## Ge₂Bi₂S₂Te₃ (R3m, No. 160), -0.8% biaxial strain in the (0001) plane
HSE06 results
calculated band gap: 0.71 eV

## Ga₄NbO₈ (C2/m, No. 12)
r2SCAN results
calculated band gap: 0.00 eV

## Cd₃PCl₃ (Pm, No. 6)
DD-PBE0 results
calculated band gap: 2.88 eV
lab value: Cd3PCl3 (phase not stated): optical gap 2.7 eV (UV-visible absorption)

## Ir₃Ni₂GeSi₄ (Amm2, No. 38)
r2SCAN results
calculated band gap: 0.00 eV

## HfRhPb (Pnma), -0.75% uniaxial strain along [100]
r2SCAN results
calculated band gap: 0.00 eV

## Ta5V2 (R-3m)
PBEsol results
calculated band gap: 0.00 eV

## MnGaSbS (R3m, No. 160)
WC results
remark: not the ground state
calculated band gap: 0.00 eV

## CoPtNi₃Al₃ (Amm2, No. 38), +1% biaxial strain in the (010) plane
HSE06 results
calculated band gap: 0.00 eV

## C₁₄H₄S₁₂ (P2₁, No. 4)
GW (G0W0 from r²SCAN) results
calculated band gap: 3.00 eV

## Ba2PtCu (R3m), -1.5% biaxial strain in the (0001) plane
HSE06 results
calculated band gap: 0.00 eV

## Bi₂S₃ (P31c, No. 159)
HSE06 results
calculated band gap: 1.76 eV
lab value: Bi2S3 (Pnma): band gap 1.3 eV (direct)

## MoZn (I4/mmm), +1% biaxial strain in the (100) plane
r2SCAN results
calculated band gap: 0.00 eV

## NbF₄ (I4/mmm, No. 139)
HSE06+D3(BJ) results
calculated band gap: 0.00 eV

## Rb₂Cd₂SbBi (P4mm, No. 99)
LDA results
calculated band gap: 0.00 eV

## Cs₃K₂AgSb₂ (R3̄m, No. 166), -2.4% biaxial strain in the (10-10) plane
GW (G0W0 from r²SCAN) results
calculated band gap: 2.07 eV

## La2CAt2 (P-3m1)
HSEsol results
calculated band gap: 0.89 eV

## Sr₃In₂O₄Te₂ (R3̄m, No. 166), at 4.5 GPa
HSE12 results
calculated band gap: 0.00 eV

## hcp Ar
HSE06+D3 results
calculated band gap: 10.20 eV
lab value: Ar (solid): band gap 14.2 eV (ionization to conduction band bottom)

## Ru2Ge3 (R-3c), +1% biaxial strain in the (10-10) plane
HSE06 results
calculated band gap: 0.89 eV
lab value: unstrained Ru2Ge3 (tetragonal (high-temperature), P-4c2): band gap 0.34 eV (high-temperature phase, from resistivity, resistivity vs temperature)

## ordered Sn₀.₅Si₀.₃₇₅Ge₀.₁₂₅ (P3m1, No. 156), +0.75% biaxial strain in the (0001) plane
mBJ results
calculated band gap: 0.50 eV

## HfSn₂S₂Se₄ (Cm, No. 8), +0.8% uniaxial strain along [010]
r²SCAN+D3(BJ) results
calculated band gap: 0.66 eV

## 2H-AgAlO₂, +2.25% shear strain between [0001] and [11-20]
r2SCAN results
calculated band gap: 1.90 eV
lab value: unstrained AgAlO2 (Pna21): band gap 2.95 eV (powder)

## Se (R3̄m, No. 166)
SCAN+rVV10 results
remark: doubtful: the cells may be in different spin or electronic states, so their differences needn't come from the stated change
calculated band gap: 0.00 eV
lab value: Se (hexagonal (grey, metallic), P3121): band gap 1.79 eV (300 K)

## KRbCd₂Rh₂Cl₁₂ (C2, No. 5)
HSE06 results
calculated band gap: 3.64 eV